DFT results

Pd3Ni7 in #12
functional: HSE06 hybrid DFT
calculated band gap: 0.0 eV

Mg2Zn3SSe4 in R3m, (11-20) surface, 4.0 Å film
functional: r2SCAN meta-GGA
calculated band gap: 2.9 eV

Sc2AlNbO7(010) surface in #8, 13.3 Å film
functional: HSE06 hybrid DFT
calculated band gap: 5.4 eV

SrPd4Si4, thin (100)-oriented layer, about 8 Å thick (on the ordered crystal's own axes), with Pt for the outermost Pd
functional: DFT (PBEsol)
calculated band gap: 0.0 eV

HfWSi2C4(11-20) surface in #156, 8.0 Å film
functional: HSE06 hybrid DFT
calculated band gap: 0.4 eV

Fe2Ni5(100) surface in #15, 10.9 Å film
functional: HSE12s
calculated band gap: 0.0 eV

Cu2SiS2Se(010) surface in #44, 5.5 Å film
functional: HSE06 hybrid DFT
calculated band gap: 1.7 eV

Mg2MnGaN4 in Pmn21, (110) surface, 8.5 Å film
functional: HSE06 hybrid DFT
calculated band gap: 1.9 eV

In2VO5(001) surface in #63, 15.4 Å film
functional: HSE06 hybrid DFT
calculated band gap: 2.1 eV

Rb3RhH6 in Fm-3m, (110) surface, 9.1 Å film
functional: DFT (PBEsol)
calculated band gap: 1.9 eV

CdHgZn3Te5(010) surface in #8, 8.8 Å film
functional: HSE06 hybrid DFT
calculated band gap: 2.2 eV

Bi3InSe6 in P21/m, (010) surface, 4.1 Å film
functional: HSE06 hybrid DFT
calculated band gap: 1.9 eV
lab value: Bi1.5In0.5Se3 (alloy, R-3m): band gap = 0.6 eV (film, optical)

IrAl3 in #63
functional: HSE12s
calculated band gap: 0.0 eV

HgTlCl, thin (100)-oriented layer, about 9 Å thick (on the ordered crystal's own axes), with I for the outermost Cl
functional: HSE06 hybrid DFT
calculated band gap: 1.3 eV

NbWS4 in Cm, sheet, 1 layer
functional: DFT-LDA
calculated band gap: 0.0 eV

NpBr3(0001) surface in #176, 4.4 Å film
functional: HSE06 hybrid DFT
calculated band gap: 3.5 eV

In3GaSe3S in #26, free-standing 2D crystal, 1 layer
functional: HSE06+D3
calculated band gap: 2.4 eV

YAu4(110) surface in #12, 10.6 Å film
functional: HSE06 hybrid DFT
calculated band gap: 0.0 eV

AcHO2(100) surface in #4, 12.7 Å film
functional: HISS
calculated band gap: 4.9 eV

Ca2PdAu, thin (010)-oriented layer, about 9 Å thick (on the ordered crystal's own axes), with Pt for the outermost Au
functional: r2SCAN meta-GGA
calculated band gap: 0.0 eV

YNiSiN, thin (100)-oriented layer, about 7 Å thick (on the ordered crystal's own axes)
functional: DFT-LDA
calculated band gap: 0.0 eV

CdSiSb2, thin (110)-oriented layer, about 9 Å thick (on the ordered crystal's own axes), with P for the outermost Sb
functional: HISS
calculated band gap: 1.1 eV

RbK2NbO4 in I-42m, (100) surface, 11.8 Å film
functional: HISS
calculated band gap: 5.2 eV

Hf2ZrTiN2(010) surface in #38, 3.7 Å film
functional: DFT (PBEsol)
calculated band gap: 0.0 eV

Ag2Al in #129
functional: r2SCAN+rVV10
calculated band gap: 0.0 eV

Al2MoO6 in P42/mnm, (100) surface, 9.0 Å film
functional: HSE06 hybrid DFT
calculated band gap: 2.0 eV

chalcopyrite AgInS2
functional: BEEF-vdW
calculated band gap: 0.5 eV
lab value: band gap = 1.9 eV (chalcopyrite, direct, at unspecified low temperature, electroreflectance)

PdF3(10-10) surface in #150, 6.3 Å film
functional: HSE06 hybrid DFT
calculated band gap: 0.7 eV

V2CrS6 in #12
functional: HSE06+D3(BJ)
calculated band gap: 0.0 eV

Ca5Ag4Zn, (101) film, about 7 Å thick ({510} on the underlying cubic axes), with Cu for the outermost Ag
functional: HSE06 hybrid DFT
calculated band gap: 0.0 eV

Fe8N in I4/mmm, (101) surface, 16.5 Å film
functional: HISS
calculated band gap: 0.0 eV

YSc3Al2N6 in Cm
functional: evGW0@r2SCAN
calculated band gap: 1.5 eV